## monoclinic NaCuHfS<sub>3</sub> (P2<sub>1</sub>/m)
r²SCAN results
calculated min. direct gap (incl. SOC): 0.67 eV
observed: NaCuHfS3 (Pnma): band gap 1.5 eV (powder, diffuse reflectance)

## triclinic Ba<sub>2</sub>As<sub>6</sub>O<sub>11</sub> (P-1)
r2SCAN shifted to the HSE06 gap results
589 nm refractive index along an indicatrix axis inclined at 5° to b: 1.90
refractive index at 589 nm in a direction 32° from the a axis: 1.97
refractive index at 589 nm at 19° to the c axis: 2.00

## tetragonal ScZrIn<sub>6</sub> (P4/mmm)
r²SCAN results
number of electrons in occupied 5p states per In atom: 2.1
DOS-weighted average of E − E<sub>F</sub> over occupied In 5p states: -3.74 eV

## monoclinic FeNbTe<sub>5</sub> (P2<sub>1</sub>/m)
r2SCAN+rVV10 results
DOS at E<sub>F</sub> with SOC: 0.40 per eV per atom